Calculated properties

Crystal  Symmetry  System  Functional  Remark  Result  lab value
scandium(III) sulfide  Fddd  -  SevenNet-l3i5 (machine-learned potential)  -  V/N 21.5 Å^3/atom  -
LaNiGa5 intermetallic  P4/mmm  -  GGA-PBEsol  -  V/N 18.2 Å^3/atom  -
barium strontium titanium oxide BaSr2Ti3O9  P4/mmm  biaxially strained by +1% in the (100) plane  GGA-PBEsol  -  strain-induced change in total energy 2.467 meV atom⁻¹; mean in-plane stress (negative in compression) 3.558 GPa  -
Li5HF4  R-3m  biaxially strained by +4.5% in the (0001) plane  HSE06+BSE  -  binding energy E_bind of the lowest momentum-direct exciton 1.853 eV; lowest optically allowed excitonic transition energy 5.020 eV; RI at 589 nm (incl. excitons) 1.605  -
ordered Hf0.5Ti0.5GeO4  Imm2  biaxially strained by +1.5% in the (001) plane  GGA-PBEsol  -  strain-induced change in total energy 4.781 meV atom⁻¹; mean in-plane stress (negative in compression) 5.030 GPa  -
Ba2UCoS6  Fm-3m  -  N12-SX  -  largest on-site spin moment 0.695 Bohr magnetons  -
Pd2PtFe5  Cmmm  -  r2SCAN meta-GGA  -  V/N 13.5 Å^3/atom  -
CsRbOsO4  I-4  -  SCAN+rVV10  -  calculated E_g^dir 1.946 eV  -
Sr2Cu3O5  Immm  -1.5% biaxial strain in the (001) plane  PET-MAD-S 1.6 (machine-learned potential)  -  V/N 12.1 Å^3/atom  -
Co3AgNi4  P4/mmm  -  MACE-MPA-0 (machine-learned potential)  without LO-TO splitting  highest phonon wavenumber at q = 0 (without LO–TO splitting) 247 cm^-1  -
strontium gold aluminum germanide SrAuAl2Ge  I4mm  under 1 GPa  r2SCAN meta-GGA  -  ΔV/V_0 -1.262 %  -
ZrNi2P2  I4/mmm  -  DFT-LDA  -  V/N 12.4 Å^3/atom  -
Fe3B2  P4/mbm  -  TASK  -  DOS within ~0.2 eV of E_F 0.365 states/eV per atom; spin polarisation in the vicinity of the Fermi level -36.33 %; largest on-site spin moment 2.678 Bohr magnetons  -
ordered CsAl0.5In0.5C2O6  P-1  at the lattice parameters of Cs2AlGaC4O12  rMS-RPBEl  doubtful  hole eff. mass (directional harmonic avg.) 4.417 m_0  -
Sc3Ni2Hg intermetallic  P4/mmm  -  MS1  -  ΔH_f -0.53 eV atom⁻¹  -
rubidium indium sulfide RbInS2  R-3m  -  PET-OMat-S (machine-learned potential)  -  incompressibility 42 GPa  -
B2 IrAl  -  -  GGA-PBEsol  -  V/N 13.4 Å^3/atom  -
magnesium hexafluorostannate  P-31c  -  r2SCAN meta-GGA  -  conduction-band effective mass 0.64 m_0  -
C26H10F4S4  P21/c  at 2 GPa  rVV10  doubtful: the k-points may have missed a band edge, or a crossing of bands  hole eff. mass (directional harmonic avg.) 4.020 m_0  -
Ba2BiTaO6  Pmm2  -  HSE06@PBE  -  calculated band gap E_g 2.98 eV  Ba2BiTaO6 (R-3): band gap = 3.2 eV (film, 40 nm, optical absorption)
UO3  P6/mmm  -  r2SCAN+rVV10  -  ΔH_f -3.10 eV atom⁻¹  UO3 (hexagonal): formation enthalpy = -291.6 kcal/mol
Li2SnF6  P-31m  -  HSE06 hybrid DFT  -  calculated band gap E_g 7.61 eV  -
ordered Sr0.5Ca0.5AuPb  P-3m1  -  r2SCAN meta-GGA  -  ΔH_f -0.67 eV atom⁻¹  -
lithium bismuth tantalum oxide LiBi4Ta3O14  C2/c  -  HSE06 hybrid DFT  -  calculated E_g^dir 4.506 eV  band gap = 3.5 eV (UV-visible spectra)
lead cadmium sulfide Pb3Cd2S5  I4/mmm  -  r2SCAN meta-GGA  -  calculated band gap E_g 0.83 eV  -
PtPd2Cu9 intermetallic  I4/mmm  I4/mmm ordered phase, 67% dissimilar pairs  EAM (force field)  -  speed of sound (shear waves, polycrystal) 1.880 km s⁻¹; θ_D^el 272.2 K  -
Nb3Pb2 intermetallic  P4/mbm  -  r2SCAN meta-GGA  -  mass density 10.99 g cm⁻³; average nearest-neighbor distance 2.837 Å; a-axis lattice constant 7.523 Å; unit-cell edge length c 3.700 Å; average distance from the Pb site to its 9 nearest neighbors 2.912 Å  -
RhCo2Ni  Pmm2  +1.5% biaxial strain in the (001) plane  PBEsol+SOC  -  magnetization M 1.20 μ_B/atom  -
La4BiSe2S  Fmmm  -  SevenNet-l3i5 (machine-learned potential)  -  VRH shear modulus G 25.25 GPa; E_Hill 67.45 GPa; Poisson's ratio (Voigt–Reuss–Hill average) 0.336; longitudinal wave speed c_L in a polycrystal 3.924 km s⁻¹; speed of sound (shear waves, polycrystal) 1.951 km s⁻¹; θ_D^el 210.1 K  -
ordered In0.5Al0.5P0.5As0.5  Pmm2  under 6 GPa  GGA-PBEsol  -  largest P–ligand distance in the first coordination shell 2.484 Å; ΔV/V_0 -7.059 %  -
NbMoCu2Al4 intermetallic  C222  -  HSE06 hybrid DFT  -  DOS within ~0.4 eV of E_F 0.420 states/eV per atom  -
Pd3Si  Pm-3m  on the lattice of Ni3Si  MACE-MPA-0 (machine-learned potential)  -  VRH shear modulus G 196.7 GPa; E_Hill 545.4 GPa; c11 943.5 GPa; c12 730.1 GPa; c44 295.9 GPa; Poisson's ratio (Voigt–Reuss–Hill average) 0.387  -